Comparing methods with experiment: band gap

Nb21S8 (I4/m)
- experiment: 0 eV (a metal, no gap)
- calculated, r2SCAN: 0.00 eV
- calculated, r2SCAN+rVV10: 0.00 eV

distorted inverse spinel LiCuVO4
- experiment: 2.15 eV (optical gap, single crystal, along b, ellipsometry on cooling)
- calculated, HSE06: 3.32 eV
- calculated, LDA: 0.26 eV
- calculated, PBEsol: 0.49 eV
- calculated, PBE: 0.25 eV
- calculated, r2SCAN: 1.08 eV

Cr3Rh (Pm-3n)
- experiment: 0 eV (A15, a metal, no gap)
- calculated, r2SCAN: 0.00 eV

CaCu5-type LaNi5
- experiment: 0 eV (Haucke compound, a metal, no gap)
- calculated, PBE: 0.00 eV
- calculated, optB88-vdW: 0.00 eV
- calculated, PBEsol: 0.00 eV
- calculated, r2SCAN: 0.00 eV
- calculated, LDA: 0.00 eV

beta-AuSe
- experiment: 0.7 eV (β, bulk)
- experiment: 0.6 eV (α, bulk)
- calculated, PBEsol: 0.00 eV
- calculated, PBE: 0.00 eV
- calculated, r2SCAN: 0.00 eV
- calculated, HSE06: 0.14 eV
- calculated, LDA: 0.00 eV

TlBiP2Se6 (P21/c)
- experiment: 1.27 eV (powder, 295 K, diffuse reflectance)
- experiment: 1.23 eV (powder, 295 K, diffuse reflectance)
- calculated, HSE06: 1.82 eV
- calculated, r2SCAN+rVV10: 1.49 eV

Mo2Ga2C (P63/mmc)
- experiment: 0 eV (metallic, no gap)
- calculated, HSE06: 0.00 eV
- calculated, LDA: 0.00 eV
- calculated, BEEF-vdW: 0.00 eV
- calculated, r2SCAN: 0.00 eV
- calculated, PBEsol: 0.00 eV

Ca2PbO4 (Pbam)
- experiment: 2.94 eV (orthorhombic, powder)
- calculated, HSE06: 2.75 eV
- calculated, PBE: 1.49 eV
- calculated, GW (G₀W₀@r2SCAN): 3.13 eV
- calculated, PBEsol: 1.54 eV
- calculated, mBJ: 2.52 eV